Computed values

Calculations on indium bismuthide (InBi) [P4/nmm] (-3.6% isotropic strain within the (100) plane) with DFT-HSE06 yield a calculated electronic band gap of 0.00 eV.

With DFT-r2SCAN, we obtain for MoNb10 [C2/m] a calculated electronic band gap of 0.00 eV.

Calculations on GaInS3 [P6_1] (uniaxially strained by -3% along [0001]) with DFT-PBEsol yield a calculated electronic band gap of 2.06 eV. Experiment gives unstrained GaInS3 (P61) a band gap of 2.73 eV (imaging spectroscopic ellipsometry).

With optB86b-vdW, we obtain for RhIn3 [P42/mnm] a calculated electronic band gap of 0.00 eV.

With HSE06+D3(BJ), we obtain for SbP5 [Cm] (-4.5% isotropic strain within the (001) plane) a calculated electronic band gap of 0.00 eV.

With DFT-HSE06, we obtain for Ni7PtCoMn3 [Pmm2] a calculated electronic band gap of 0.00 eV.

With DFT-HSE06, we obtain for Sn2MgCl6 [C2/m] a calculated electronic band gap of 3.87 eV.

With HISS, we obtain for Co6Hf3B3Si2Ge [Fmm2] a calculated electronic band gap of 0.00 eV.

With DFT-PBEsol, we obtain for B3AsSb2 [Cm] a calculated electronic band gap of 0.00 eV.

Calculations on InTeS [P21/c] with PBEsol+D3(BJ) yield a calculated electronic band gap of 0.00 eV.

With DFT-HSE06, we obtain for Ga2Fe2S5 [P6_3/mmc] a calculated electronic band gap of 2.20 eV.

With GW (G0W0@PBE), we obtain for Ru [Fm-3m] a calculated electronic band gap of 0.00 eV. Experiment gives Ru (phase not stated) a band gap of 0 eV (a metal, no gap).